DFT results

At the DFT (PBEsol) level, CrFe5Al2 [I4/mmm] (+1.2% uniaxial strain along [001]) shows an energy difference ΔE with respect to the unstrained lattice of 0.819 meV atom⁻¹ and a uniaxial tensile stress (negative in compression) of 1.949 GPa. At the r2SCAN+rVV10 level, Hg$_{6}$S$_{4}$SeTe [Cm] (remark: doubtful: it includes the strain energy of another functional's geometry) shows a ΔH$_{f}$ of -0.21 eV atom⁻¹. According to r2SCAN-L, NbRhCoCu [F-43m] has a mean density of states in a window of roughly ±0.2 eV centred on E$_{F}$ of 0.343 states/eV per atom and an average electron speed at the Fermi level of 3.781 10⁵ m/s. At the r2SCAN meta-GGA level, B2 CoGa [Pm-3m] (biaxially strained by -0.75% in the (111) plane) shows a volume of 11.4 A^3/atom. When unstrained CoGa (Pm-3m) is measured, the volume is 11.92 Å³/atom (diffraction).